First-principles data

orthorhombic K2NiO2 (Immm) by r2SCAN+rVV10 -> incompressibility 73 GPa
trigonal MgZn2N2 (P-3m1) by r²SCAN -> ρ_calc 5.60 g cm⁻³, cohesive energy per atom 3.17 eV per atom
HgSe (I4/m) by HSE06 -> computed electronic band gap 1.89 eV [measured: HgSe (F-43m): band gap 0.0 eV (zero-gap material)]
hexagonal ordered Ba0.5Sr0.5InSn (P63/mmc) by r²SCAN -> shear modulus G 22 GPa, elastic modulus 55 GPa
monoclinic BaTh2FeAs6 (P21/m) by r²SCAN -> site magnetic moment (max.) 2.95 μB, saturation magnetization 0.00 T, absolute spin polarisation at the Fermi level 0.0 %, energy gain of the FM state over the most stable alternative spin configuration -271 meV per magnetic atom
KCuMn2F6 (R32) by HSE06 -> computed E_g (direct) 3.28 eV
tetragonal CoAlSi (P4mm) by r²SCAN -> V/N 13.4 Å3/atom
orthorhombic SrNi3O6 (Cmcm) by r2SCAN+rVV10 -> formation energy per atom -1.55 eV per atom
hexagonal Ta3N2S2 (P63/mmc) by r2SCAN+rVV10 -> computed electronic band gap 0.00 eV
zinc-blende ScP by r²SCAN -> ρ_calc 2.43 g cm⁻³, cohesive energy per atom 4.86 eV per atom [measured: ScP (Fm-3m): density 3.28 g/cm³ (X-ray), cohesive energy 1062 kJ/mol (heats of formation)]
rhombohedral YOCl (R-3m) by r2SCAN+D4 -> computed electronic band gap 4.79 eV
LaCrIrO6 (P312) by r2SCAN with spin-orbit coupling in second variation -> orbital moment m_L of the most magnetic atom calculated with r²SCAN -0.085 μB
orthorhombic KMnO2 (Pmc21) by r²SCAN -> ρ_calc 3.73 g cm⁻³, signed distance to the hull of all other phases (positive above) 24 meV per atom, cohesive energy per atom 4.42 eV per atom
cubic Ra2ZnWO6 (Fm-3m) by r²SCAN -> formation energy per atom -2.61 eV per atom
monoclinic Ca2AlMoO6 (P21/c) by r2SCAN+U -> formation energy per atom -2.98 eV per atom
SmAuGe (P63mc) by PBE -> ρ_calc 10.48 g cm⁻³, signed distance to the hull of all other phases (positive above) -84 meV per atom, electronic DOS g(E_F) 0.18 per eV per atom
orthorhombic Bi2CuO2Br3 (Cmcm) by HSE06 -> computed electronic band gap 1.41 eV
TlAgI2 (I4/mcm) by r²SCAN -> V/N 34.4 Å3/atom [measured: volume 33.30 Å³/atom (diffraction)]
tetragonal VMoO5 (P4/n) by r2SCAN+U -> formation energy per atom -2.11 eV per atom
monoclinic LiFeO2 (C2/m) by r2SCAN+U -> computed electronic band gap 2.33 eV
orthorhombic SrCuSF (Cmcm) by HSE06 -> computed electronic band gap 2.16 eV [measured: SrCuSF (P4/nmm): band gap 3.1 eV]
PbHgMoO5 (P-1) by r²SCAN -> formation energy per atom -1.55 eV per atom
GaO (C2/m) by r²SCAN -> net magnetic moment μ 0.00 μB/atom
orthorhombic LiMgN by PBE -> net magnetic moment μ 0.00 μB/atom
monoclinic ordered BiTeBr0.5Cl0.5 (Pm) by r2SCAN+D3 -> ρ_calc 6.37 g cm⁻³, signed distance to the hull of all other phases (positive above) 2 meV per atom
perovskite-type RbNbO3 (Amm2) by r2SCAN+U -> ρ_calc 5.45 g cm⁻³, signed distance to the hull of all other phases (positive above) 28 meV per atom
monoclinic GaWCl6 (P21/m) by r2SCAN+U+rVV10 -> V/N 27.8 Å3/atom
tetragonal Li4TeI2 (P-42m) by PBE -> formation energy per atom -0.98 eV per atom
Fe2Co4NiGa3 (R-3m) by PBEsol -> site magnetic moment (max.) 2.69 μB, saturation magnetization 0.00 T, absolute spin polarisation at the Fermi level 0.0 %, energy gain of the FM state over the most stable alternative spin configuration -12 meV per magnetic atom
triclinic La2CuRuO6 (P-1) by r²SCAN -> site magnetic moment (max.) 1.13 μB, saturation magnetization 0.19 T
CoMnFeO4 (Pnma) by r2SCAN+U -> ρ_calc 5.15 g cm⁻³, signed distance to the hull of all other phases (positive above) 25 meV per atom
hexagonal Gd6NiSb2 (P-62m) by PBE -> V/N 27.8 Å3/atom